ordered Mg$_{0.5}$Zn$_{1.5}$PbTe$_3$ (P3m1) by WC => computed E$_g$ 0.8 eV
LaSc3Co4Ge2Si2 (I4mm), -2% biaxial strain in the (001) plane by HSE06 (remark: doubtful: the gap is so narrow that the bands may be crossed or inverted) => computed E$_g$ 0.1 eV
ordered ZnS$_{0.75}$Te$_{0.25}$ (R3m) by WC => computed E$_g$ 0.3 eV
CsKO8BrCl (R3m) by GW (G0W0 from PBEsol) => computed E$_g$ 7.8 eV
RuIrMnTi (F-43m) by HSE03 => computed E$_g$ 0.0 eV
ordered K$_{0.5}$Rb$_{2.5}$CuBr$_2$ (C2/m), on the lattice of KRb5Au2Br4 by r²SCAN => computed E$_g$ 2.6 eV
hexagonal delafossite CuScO$_2$ by HSE06 => computed E$_g$ 3.7 eV [measured: CuScO2 (3-layer polytype, R-3m): optical gap 3.88 eV (powder, UV-vis absorption spectra)]
PdNb$_2$ (P4/nmm) by r²SCAN => computed E$_g$ 0.0 eV